DFT results

We ran r2SCAN meta-GGA on Ca6PdBi2 [#189] and found that its unit cell dimension a is 8.445 Å, its length of lattice vector c is 4.534 Å, its ρ is 4.535 g cm⁻³, its average distance from each atom to its closest neighbor is 3.224 Å and its closest atom–atom distance is 3.057 Å.
When an YAg2Al(110) slab [#225] (7.1 Å slab) is calculated with SevenNet-l3i5 (machine-learned potential), the surface energy per unit area is 1.0 J/m^2.
We ran mBEEF on a SrRuSi2(100) slab [#11] (9.0 Å slab) (remark: doubtful: it includes the strain energy of another functional's geometry) and found that its surface energy per unit area is 1.0 J/m^2.
When K substituting for Sr in SrCa2Ga2 [P4/mbm] (1 in 6) is calculated with WC (remark: doubtful: it includes the strain energy of another functional's geometry), the substitutional energy is 0.8 eV.
We ran MS0 on a Tl_In center in Mg7In2Ga2 [#12] (substituted fraction x = 1/6) and found that its electronic DOS in a window of about ±0.4 eV centered on the Fermi energy is 0.342 states/eV per atom.
When cubic double perovskite strontium chromium rhenium oxide is calculated with r2SCAN meta-GGA (remark: doubtful), the net magnetic moment μ is 0.1 μB per atom. Experimentally, Sr2CrReO6 (Fm-3m) has a saturation moment per atom of 0.129 μB (film, magnetometry).
We ran HISS on the (100) surface of Ga4NPAs2 [I-42m] (5.3 Å film) and found that its IP is 5.4 eV.
We ran PET-OMat-S (machine-learned potential) on yttrium disulfide [#12] and found that its average volume per atom is 23 Å3/atom.
When a Te_S center (next to 2 Sn and 1 Ti) in a sheet of TiSn3S2Se6 (Te doping level: 25%) is calculated with r2SCAN meta-GGA (remark: doubtful), the IP is 6.1 eV.
We ran HSE06 hybrid DFT on a Fe_Al center (next to 6 Al and 8 Ru) in Ru2Al3 [#139] (substituted fraction x = 1/15) and found that its electronic DOS in a window of about ±0.4 eV centered on the Fermi energy is 0.212 states/eV per atom, its spin polarization near the Fermi level is -2.30 %, its total spin moment ms of the cell is 3.454 Bohr magnetons and its max. atomic spin moment ms is 3.595 Bohr magnetons.
We ran DFT (PBEsol) on a ScTa2Ru(010) slab [#71] (9.0 Å slab) and found that its vacuum work function is 4.4 eV.
We ran r2SCAN meta-GGA on Sc3ZrO [#8] and found that its unit cell dimension a is 10.32 Å, its cell parameter along the b axis is 6.464 Å and its length of lattice vector c is 5.750 Å.
When a Se_At center (22-fold site) in BaH2At [#8] (substituted fraction x = 1/8) is calculated with r2SCAN meta-GGA, the calculated width of the largest electronic gap close to EF is 3.260 eV and the calculated energy separation between the highest filled and lowest empty states is 0.000 eV.
When a neutral Hf interstitial in Hf4S5Te3 [Pm] (24-atom cell) is calculated with r²SCAN+D3(BJ), the calculated energy separation between the highest filled and lowest empty states is 0.000 eV.
When WPtNi [#107] is calculated with HSE06 hybrid DFT (remark: doubtful: it includes the strain energy of another functional's geometry), the ΔHf is -0.1 eV/atom.
We ran DFT-LDA on a LiSnS2(10-10) slab [#166] (5.4 Å slab) and found that its electronic DOS in a window of about ±0.2 eV centered on the Fermi energy is 0.127 states/eV per atom.
We ran HSE06 hybrid DFT on Al substituting for Bi in skippenite (Bi2Se2Te) [R-3m] (1 in 14) and found that its calculated width of the largest electronic gap close to EF is 1.468 eV and its calculated energy separation between the highest filled and lowest empty states is 1.468 eV. Measurements on undoped Bi2Se2Te (alloy, R-3m) find a band gap of 0.25 eV (ARPES at 10-80 K).
We ran HSE06 hybrid DFT on a SrScCuSeTe2(110) slab [#63] (11.9 Å slab) and found that its electron affinity is 3.6 eV.
We ran PBEsol+DMFT on a NbRuCu(110) slab [#107] (11.4 Å slab) and found that its calculated E_gap is 0.0 eV.
When a VHf3NbC5(010) slab [#44] (9.0 Å slab) is calculated with r²SCAN+SOC, the vacuum work function is 3.8 eV.
We ran HSE06 hybrid DFT on a C_As center (site 6 of 6) in Ga4PAs3 [#8] (substituted fraction x = 1/12) and found that its calculated width of the largest electronic gap close to EF is 1.350 eV and its calculated energy separation between the highest filled and lowest empty states is 0.000 eV. In experiments on Ga4PAs3 (alloy, F-43m), the band gap is 1.72 eV (film, photoluminescence).
When Cl substituting for Se in CsCrSe2 [R-3m] (1 in 14) is calculated with HSE06 hybrid DFT, the calculated width of the largest electronic gap close to EF is 1.103 eV, the calculated energy separation between the highest filled and lowest empty states is 0.289 eV, the total spin moment ms of the cell is 22 Bohr magnetons and the max. atomic spin moment ms is 3.457 Bohr magnetons.
We ran DFT (PBEsol) on an Al_P⁰ center (site 2 of 3) in Al7P6As [#44] (pure-element reservoirs, 28-atom supercell) and found that its defect formation enthalpy ΔHf is 4.3 eV.
When Pb5SnS4Se2 [P-3m1] is calculated with HSE06 hybrid DFT (remark: doubtful: it includes the strain energy of another functional's geometry), the ΔHf is -0.5 eV/atom.
We ran Stillinger-Weber (force field) on Cd3Hg2Te5 [#44] and found that its Voigt–Reuss–Hill shear modulus is 17.57 GPa, its aggregate Young's modulus Y (VRH) is 46.32 GPa, its Voigt-Reuss-Hill Poisson ratio ν_VRH is 0.318, its polycrystalline P-wave velocity is 3.125 km s⁻¹, its polycrystalline shear wave velocity is 1.613 km s⁻¹ and its θD from the mean sound velocity is 166.2 K.
We ran WC on a Pb_Au center (site 2 of 2) in TlAu3O6 [#12] (substituted fraction x = 1/9) and found that its total spin moment ms of the cell is 0.974 Bohr magnetons and its max. atomic spin moment ms is 0.132 Bohr magnetons.
We ran HSE06 hybrid DFT on an Au3In2Bi2(110) slab [#12] (8.1 Å slab) (remark: doubtful: it includes the strain energy of another functional's geometry) and found that its surface energy per unit area is 0.4 J/m^2.
We ran HSE06 hybrid DFT on a film, in (100) orientation, of Hf2Co2In (thickness t ≈ 7 Å (ordered-cell indices), Ni substitution at the outermost Co sites) and found that its electronic DOS in a window of about ±0.2 eV centered on the Fermi energy is 0.616 states/eV per atom.
When Sc6CuSe2 [#189] is calculated with MACE-MPA-0 (machine-learned potential), the compression modulus is 74 GPa.
When an In_Ag center in Mg4La5Ag [#123] (substituted fraction x = 1/4) is calculated with BEEF-vdW (remark: doubtful: it includes the strain energy of another functional's geometry), the substitutional energy is -0.4 eV.
When BeHg3Te4 [#38] is calculated with DFT (PBEsol), the compression modulus is 44 GPa.
When a TaRuCo2(100) slab [#139] (3.7 Å slab) is calculated with r2SCAN meta-GGA, the electronic DOS in a window of about ±0.2 eV centered on the Fermi energy is 0.940 states/eV per atom, the spin polarization near the Fermi level is -22.57 % and the max. atomic spin moment ms is 1.598 Bohr magnetons.